formula; space group; case; expt.; method; remark; result
ordered Hf0.5Ti0.5Ge; Pmma; -2.4% uniaxial strain along [001]; -; TPSS; -; near-Fermi-level density of states (DOS, window half-width ≈ 0.2 eV) 0.477 states/eV per atom
NbZr2O6; Immm; -; -; SevenNet-l3i5 (machine-learned potential); -; V/N 11.2 Å^3/atom
PbB2SnO6; R-3; -; -; DFT-PBE; -; V/N 12.5 Å^3/atom
ordered Sc0.5In0.25Ga0.25N; P2_1/m; -2.4% biaxial strain in the (001) plane, other dimensions held; -; DFT-PBEsol; doubtful; strain-induced change in total energy 21.32 meV per atom
Pt2Ge; P63/mmc; at 6 GPa; -; DFT-PBE; -; near-Fermi-level density of states (DOS, window half-width ≈ 0.2 eV) 0.658 states/eV per atom
rhodium(III) sulfide; R-3c; -; Rh2S3 (Pbcn): volume = 15.54 Å³/atom (diffraction); DFT-PBE; -; V/N 16.5 Å^3/atom
TaHfSi2; R-3m; -; -; MACE-MPA-0 (machine-learned potential); -; "single-crystal elastic constant C44 115.8 GPa; ν_VRH 0.268; polycrystalline longitudinal elastic wave velocity v_l 4.680 km/s; transverse sound velocity v_t of the polycrystalline aggregate 2.634 km/s; Debye temperature from elastic constants 334.8 K"
Ba2PSbO6; Fm-3m; -; -; DFT (LDA); -; computed E_g (direct) 2.931 eV
FeGeSi3; Pnma; -; -; DFT-PBE; -; highest spin moment of any atom 0.330 μ_B
Al3Ti3C5; P6_3/mmc; -1% biaxial strain in the (0001) plane; -; DFT-PBEsol; -; "near-Fermi-level density of states (DOS, window half-width ≈ 0.4 eV) 0.128 states/eV per atom; strain-induced change in total energy 3.936 meV per atom; ⟨σ_∥⟩ (tension positive) -5.490 GPa"
SnCdO2; P2_1/m; -; -; rev-vdW-DF2; -; E_f -1.22 eV/atom
Rh2LaAs2; P4/nmm; -; -; PW91; -; near-Fermi-level density of states (DOS, window half-width ≈ 0.2 eV) 0.682 states/eV per atom
Cr4InAuSe8; F-43m; -; -; DFT (LDA); -; highest spin moment of any atom 2.917 μ_B
HfZrO4; Pc; at 7.5 GPa; -; hybrid DFT (HSE06); -; computed E_g (direct) 5.886 eV
Cu2InGaO4; P-3m1; -; -; DFT-PBE; -; "density ρ 6.064 g/cm³; nearest-neighbor distance averaged over all atoms 1.927 Å; lattice parameter a 3.190 Å; lattice constant c 11.68 Å; mean distance between the gallium site and the 6 closest atoms 2.078 Å"
ordered Sn0.5Si0.5O2; F-43m; -; -; DFT-PBE; -; V/N 22.7 Å^3/atom
V6ReO12; R-3; -; -; PBE+U; -; E_f -2.39 eV/atom
Fe2PtCo; Pmmm; -; -; SevenNet-l3i5 (machine-learned potential); -; B_0 248 GPa
cadmium germanium arsenide; R3m; at 12 GPa; -; DFT-PBEsol; -; "near-Fermi-level density of states (DOS, window half-width ≈ 0.2 eV) 0.277 states/eV per atom; mean carrier speed at the Fermi energy 4.759 10⁵ m/s"
Ga2B2N3P; Amm2; -; -; DFT-PBEsol; -; E_f -0.23 eV/atom
Sr5V2BiO10; Cm; -; -; DFT (r2SCAN); -; highest spin moment of any atom 1.630 μ_B
GaAuTe2; I4/mcm; -; -; rSCAN; doubtful: it includes the strain energy of another functional's geometry; E_f 0.10 eV/atom
GeBi2Te4; I-4m2; -; GeBi2Te4 (R-3m): volume = 29.61 Å³/atom (diffraction); AM05; -; V/N 32.7 Å^3/atom
InCuAuCo; F-43m; -2.4% biaxial strain in the (110) plane; -; PET-OMat-S (machine-learned potential); -; V/N 14.8 Å^3/atom
ordered MgAl0.5Ga1.5O4; R-3m; -; -; mBJ; -; hole effective mass m_h* harmonically averaged over directions 1.701 m_0
GaIn2P3; Imm2; +1.6% uniaxial strain along [010]; -; DFT-PBEsol; -; V/N 23.7 Å^3/atom
t-zirconia; -; -1% uniaxial strain along [001]; unstrained ZrO2 (P42/nmc): volume = 11.16 Å³/atom (diffraction); CHGNet 0.3.0 (machine-learned potential); -; V/N 11.6 Å^3/atom
MoNi; P4/mmm; -; -; DFT-PBE; -; lowest optical phonon frequency at Γ (imaginary shown as negative) 174.1 1/cm
La2Br3I3; P-6; -; -; PBEsol0; -; computed E_g 4.41 eV
NbW3S8; Pmm2; on the lattice of NbW3Se8; -; rev-vdW-DF2; doubtful; near-Fermi-level density of states (DOS, window half-width ≈ 0.4 eV) 0.224 states/eV per atom
In2NbSbO8; Cm; -; -; DFT-PBEsol; -; "lowest optical phonon frequency at Γ (imaginary shown as negative) 52.71 1/cm; direction-averaged optical dielectric constant 4.443; mean long-wavelength refractive index 2.108"
SnSi9; R3m; -; -; GFN1-xTB (tight binding); doubtful: the gap is so narrow that the bands may be crossed or inverted; computed E_g 0.13 eV